Calculated properties

compound  theory  isotropic shear modulus [GPa]  isotropic Young's modulus [GPa]  isotropic Poisson's ratio  elastic constant C11 [GPa]  elastic constant C12 [GPa]  elastic constant C13 [GPa]  experiment
B2 ZnTm  DFT-r2SCAN  41.5  104  0.258  107  54.6  54.6  shear modulus = 38.1 GPa (single crystal, 300 K, Hill average of measured single-crystal elastic constants), Young's modulus = 97 GPa (single crystal, 300 K, Hill average of measured single-crystal elastic constants), Poisson's ratio = 0.27 (single crystal, 300 K, Hill average of measured single-crystal elastic constants), C11 = 103 GPa (300 K), C12 = 55.23 GPa (300 K)